First-principles data

When unstrained SnSe (orthorhombic (GeS-type, Pnma)) is measured, the smallest direct gap is 1.07 eV (single crystal, 20 K, photoreflectance). With HSE06@PBE, we obtain for orthorhombic SnSe (Cmcm) (-1.5% uniaxial strain parallel to [100]) a calculated direct band gap of 0.781 eV.

Calculations on monoclinic TaPtTe4 (C2/m) with PBE+D3(BJ) yield a volume per atom of 26 Å3/atom.